Q: What does PBEsol give for CsNSe (space group Amm2, orthorhombic)?
A: The formation energy is 0.2 eV per atom.

Experiment gives SSeW (alloy, P63/mmc) an optical gap of 1.77 eV (1 layer, micro-photoluminescence peak).
Q: What does GW (G0W0@PBE) give for SSeW (space group P6̄m2, hexagonal)?
A: The calculated minimum vertical band gap is 1.425 eV.

Q: What does SevenNet-0 (machine-learned potential) give for Co₂PtSi₆ (space group I4/mmm, tetragonal) (remark: without LO-TO splitting)?
A: The highest-frequency Γ mode without LO–TO splitting is 386 1/cm.

Task: estimate the LDA result for CuMo₃TaW (space group R3m, rhombohedral).
Answer: formation energy 0.2 eV per atom

As measured, CaBr2 (Pnnm) has a volume of 32.74 Å³/atom (diffraction).
Q: What does PBE+D3(BJ) give for orthorhombic calcium bromide?
A: The volume is 32 Å³ per atom.

Task: estimate the HSE06+D3(BJ)-ATM result for Y3Sc4GaN8 (space group Pmmm).
Answer: calculated minimum vertical band gap 1.145 eV

Task: estimate the PBEsol result for Ti2CSi (space group R-3m) (-1.6% biaxial strain in the (0001) plane).
Answer: volume 12 Å³ per atom

Task: estimate the PBE result for CdO₂Zn (space group P6̄m2, hexagonal) (at the lattice parameters of MgZnO₂).
Answer: DOS within ~0.2 eV of EF 0.021 states/eV per atom

Q: What does GLLB-SC give for Mo3WS8 (space group Pmm2)?
A: The calculated VBM–CBM gap is 1.2 eV.

Q: What does SevenNet-0 (machine-learned potential) give for CLuRu₃ (space group Pm3̄m, cubic) (under biaxial strain of +2.4% in the (110) plane, other dimensions fixed)?
A: The strain energy is 22.48 meV per atom and the mean in-plane normal stress in the tension-positive convention is 10.04 GPa.

Task: estimate the PBEsol result for Al₅Ti₂W (space group Pmm2, orthorhombic).
Answer: a-axis length 3.833 Å, b lattice parameter 4.049 Å, lattice constant c 7.929 Å, volumetric mass density 5.592 g/cm³, average nearest-neighbor distance 2.701 Å and shortest Al–neighbor distance in the first coordination shell 2.667 Å

Task: estimate the HSE06@PBE result for CdF₁₂Pt₂Zn (space group P1̄, triclinic) (under biaxial strain of -4.5% in the (001) plane, other dimensions fixed).
Answer: calculated minimum vertical band gap 4.261 eV